DFT results

Compound; Space group; Case; Functional; Remark; Result; experimental value
monoclinic AgSeO3; #11; free-standing 2D crystal, 1 layer; rVV10; -; cleaving energy 0.61 J/m^2; -
tetragonal MgHf4Zr5; #123; -; SOGGA; -; DOS within ~0.2 eV of E_F 1.327 states/eV per atom; -
rhombohedral Sc4Au2AgGa; #166; neutral Ga-on-Ag antisite defect (Ga_Ag), 32-atom cell; TM; -; DOS within ~0.4 eV of E_F 0.843 states/eV per atom; -
tetragonal CdIn8; #139; -; r2SCAN; -; formation enthalpy 0.01 eV atom⁻¹; -
trigonal TiP2O6F2; #147; Si substitutional on P (Si_P), 1 in 6; LDA; doubtful; "total spin moment per cell 0.363 μB; maximum site-projected spin moment 0.021 μB"; -
tetragonal FeCo2Pt; #99; -; PBEsol; -; "elastic tensor component C12 101.0 GPa; elastic tensor component C13 191.4 GPa; elastic tensor component C33 306.3 GPa; elastic tensor component C44 130.1 GPa; maximum site-projected spin moment 2.723 μB; Hill-averaged Poisson ratio 0.306"; -
(100)-oriented tetragonal Cs3PtO4 surface; #139; 16.8 Å film; HSE06; doubtful: the cells may be in different spin or electronic states, so their differences needn't come from the stated change; DOS within ~0.2 eV of E_F 0.602 states/eV per atom; -
Au6AgIn3; P21/m; -; PET-OMAD-S (machine-learned potential); -; lowest q = 0 optical phonon frequency ν_opt (minus sign if imaginary) 26.40 cm^-1; -
galena (PbS); #225; neutral interstitial Cu (Cu_i), 32-atom cell, Pb-rich; WC; doubtful: it includes the strain energy of another functional's geometry; E_form 1.33 eV; -
Sr2Pt4Zn3Ga; C222; -; r2SCAN; -; DOS within ~0.4 eV of E_F 0.323 states/eV per atom; -
tetragonal Mg9In2Al; #123; Ca substitutional on Mg (Ca_Mg) (site 1 of 4), 1 in 36; SOGGA; -; DOS within ~0.4 eV of E_F 0.416 states/eV per atom; -
Sr3GeO; Pnma; Se substituting for Ge, 1 in 8; PBEsol+D3(BJ); doubtful; "total spin moment per cell 0.180 μB; maximum site-projected spin moment 0.023 μB"; -
(110)-oriented tetragonal Sc5SnBi4 surface; #87; 19.8 Å film; BEEF-vdW; doubtful: it includes the strain energy of another functional's geometry; surface energy γ 0.73 J/m^2; -
nadorite (PbSbO2Cl); -; -; HSE06; -; average volume per atom 19.1 Å3/atom; volume = 18.69 Å³/atom (diffraction)
tetragonal UPTe; #139; neutral Te-on-P antisite defect (Te_P), 30-atom cell, from the pure elements; PBEsol; -; E_form 1.12 eV; -
(100)-oriented monoclinic Nb2W6Mo3 surface; #12; 14.2 Å film; PBEsol; -; surface energy γ 3.73 J/m^2; -